Calculated properties

rhombohedral FrLuSe2 (R-3m, No. 166), +1.6% biaxial strain in the (10-10) plane, other dimensions held | PBEsol | lowest zone-centre optic mode frequency (negative when imaginary): 40.30 1/cm | one-third of the trace of the high-frequency dielectric tensor: 6.150 | long-wavelength refractive index n_∞ averaged over polarisation directions: 2.480
2H-ZnSe, +2% uniaxial strain along [1-100] | Stillinger-Weber (force field) | E_strained − E_unstrained: 2.151 meV per atom | axial stress under uniaxial loading (tensile positive): 1.586 GPa
tetragonal LaFeGe3 (I4mm, No. 107) | PBEsol | average volume per atom: 18.3 Å^3/atom; vs measured: volume 19.01 Å³/atom (295 K, diffraction)
Zr2Co2Ni (Immm) | vdW-DF3-opt2 | average volume per atom: 14.8 Å^3/atom
monoclinic Au2AsPO8 (C2, No. 5), +3.6% uniaxial strain along [010], other dimensions held | SCAN+rVV10 (remark: doubtful: it relaxed to a cell whose proportions differ from the given one's by over 8%) | E_strained − E_unstrained: 0.780 meV per atom | axial stress under uniaxial loading (tensile positive): 0.932 GPa
tetragonal Y2RuZn (P4/mmm, No. 123) | HSE06 | incompressibility: 82 GPa
Ta2Li (P21/m), at 20 GPa | r²SCAN | maximum distance from Li to its first-shell neighbors: 3.392 angstrom | relative change in volume ΔV/V_0: -17.49 %
rhombohedral Fe2Pd2Al (R-3m, No. 166) | r²SCAN | near-Fermi-level density of states (DOS, window half-width ≈ 0.2 eV): 0.634 states/eV per atom | near-E_F spin polarization: -54.08 % | max. atomic spin moment m_s: 3.058 μB
tetragonal Ca3AgMg2 (P4/mmm, No. 123), on the lattice of Ca3AgIn2 | HSE06 | near-Fermi-level density of states (DOS, window half-width ≈ 0.2 eV): 0.673 states/eV per atom
Si4C3Ge (P-43m), at 3 GPa | HSEsol | near-Fermi-level density of states (DOS, window half-width ≈ 0.2 eV): 0.067 states/eV per atom
NaLi2BrI2 (I4/mmm), at 2 GPa | HSE06 | computed lowest direct bandgap: 5.379 eV
cubic CoPSe (P213, No. 198), on the lattice of RhPSe | r²SCAN | lowest zone-centre optic mode frequency (negative when imaginary): 145.3 1/cm
tetragonal Pb6CdTe7 (I4/mmm, No. 139) | HSE06 | computed VBM–CBM gap: 0.89 eV
monoclinic La4SiSeS2 (P2/m, No. 10) | PBEsol | intrinsic resistivity at 300 K: 26.9 μΩ-cm
Sc2S2BrI (Pmm2) | r²SCAN+D3(BJ) | lowest zone-centre optic mode frequency (negative when imaginary): 57.62 1/cm
GaAl4As4Sb (I-4m2) | r²SCAN | E_form: -0.50 eV/atom